Calculated properties

an optimally tuned hybrid (PBE-based, with a spin-orbit correction) gives YBiAl2Se6 [Pm] a calculated excess of the least direct gap over the band gap, by the optimally tuned hybrid of 0.23 eV.
r²SCAN gives CuAu-type NaBi a width of the clear window above the lowest plasmon of 0.28 eV, a width of the hyperbolic range of photon energy of 2.09 eV, a chroma C* of 1, a lightness L* of 88, a redness a* of 0.00 and a yellowness b* of -1.
r²SCAN gives MgPd3PbSe2 [R-3m] an energy of formation of -0.5 eV/atom.
r²SCAN+rVV10 predicts that K2SnSi2O7 [R-3] has an energy of formation of -2.6 eV/atom.
r²SCAN+rVV10 predicts that LuBr2 [P-3m1] has a least plasma energy over polarisations of 1.00 eV, a share of sunlight that a flat surface absorbs of 52 %, a plasmonic quality −ε1/ε2 at 633 nm of 0.00, a reflectance at 633 nm of 56 % and a share of daylight that a film 10 nm thick passes of 95 %.
r²SCAN predicts that potassium tetraperoxotantalate(V) [I-42m] has a volume of 15 Å³/atom.
r²SCAN predicts that Ti6AuIn [Fm-3m] has a volume of 18 Å³/atom.
r²SCAN gives AgBi2S3Cl [P2_1/m] a calculated band gap of 1.3 eV.
r²SCAN+rVV10 gives Tl2CdSe2 [P-3m1] a density of 8.03 g/cm³, a cohesive energy of 2.80 eV/atom and a states at Fermi level of 0.034 per eV per atom.
r²SCAN+rVV10 gives chromium dibromide [C2/m] a net moment of 0.0 μB/atom.
r²SCAN with independent particles and rev-vdW-DF2's gap predicts that Mg2In2Te5 [P-3m1] has an electronic permittivity by independent particles of 10.33 and a spread of the onset of absorption between polarisations of 0.06 eV.
GW (G0W0 from r²SCAN) predicts that NaLi2As [P6_3/mmc] (start: r²SCAN) has a calculated band gap of 2.0 eV.
r²SCAN predicts that Ti4RhC3 [R-3m] has a volume of 11 Å³/atom.
r²SCAN gives ThNiSi [I4_1md] a share of sunlight that a flat surface absorbs of 46 %, a plasmonic quality −ε1/ε2 at 633 nm of 0.00, a reflectance at 633 nm of 51 %, a contrast of the reflectance between polarisations at 633 nm of 4 points and a ratio of the second-greatest to the greatest of the three principal plasma energies of 1.
GGA-PBE gives NbBe5 [P6/mmm] a volume of 10 Å³/atom.
r²SCAN+rVV10 predicts that KSnBi [P63mc] has a net moment of 0.0 μB/atom.
r²SCAN, from the optical spectrum gives SrRe2P2 [I4/mmm] a plasma energy of the free electrons of 4.78 eV.
r²SCAN gives lithium aluminum tetrafluoride [Cccm] a volume of 12 Å³/atom.
In experiments on K3Sb (Fm-3m), the band gap is 1.4 eV (cubic, p-type photocathode). r²SCAN+rVV10 predicts that cubic tripotassium antimonide has a calculated band gap of 1.4 eV.
r²SCAN predicts that Mo5Re2Os [Pmm2] has a net moment of 0.0 μB/atom.
In experiments on SrB2O4 (Pbcn), the volume is 12.26 Å³/atom (293 K, diffraction). r²SCAN+rVV10 gives strontium metaborate [Pbcn] a volume of 12 Å³/atom.
r²SCAN predicts that MoIrP [Pnma] has an energy of formation of -0.5 eV/atom.
r²SCAN predicts that Cd4AlPS4 [I-4] has a volume of 24 Å³/atom.
linear response in PBEsol gives LiZrIn2 [P4/mmm] an electron-phonon coupling λ of 0.46.
r²SCAN+D4 predicts that ZnSb2O3Cl2 [Pnma] has a calculated excess of a free layer's least direct gap over its band gap of 0.03 eV, a depth of a free layer's highest filled level below the vacuum's of 8.24 eV, a step in the vacuum level across a free layer of 0.00 eV, a calculated excess of a free layer's band gap over the crystal's of -0.41 eV and a net moment of a free layer of 0 μB per nm².
Boltzmann equation in r²SCAN predicts that TlCa6Cl13 [R-3] (temperature: 300) has a mean lattice thermal conductivity at 300 K by the Boltzmann equation in r2SCAN of 0.52 W/(m K).
r²SCAN gives K2AuH3 [C2/c] a calculated Kane energy of the transition across the least direct gap of 0.75 eV.
r²SCAN+rVV10 predicts that K2HgTe2 [I4/mmm] has a density of 3.98 g/cm³, an energy above competing phases of 67 meV/atom and a cohesive energy of 2.34 eV/atom.
GGA-PBE gives Na2Ge2AsP [R3m] an energy of formation of -0.3 eV/atom.
r²SCAN gives AcRuGe [P4/nmm] a phonon-limited resistivity at 300 K along the best direction in r2SCAN of 40.76 μΩ cm, a ratio of the highest to the lowest resistivity by direction in r2SCAN of 1.4, a phonon-limited resistivity at 77 K by Ziman's formula in r2SCAN of 10.10 μΩ cm, a rise of the phonon-limited resistivity with temperature at 300 K in r2SCAN of 0.35 % per K, a Drude lifetime of the electrons at 300 K in r2SCAN of 7.3 fs and a plasma energy in r2SCAN of 3.65 eV.
r²SCAN predicts that NaAsS2 [P2_1/c] has an energy of formation of -0.7 eV/atom.
r²SCAN gives LaFeN2 [P4/mmm] a volume of 13 Å³/atom.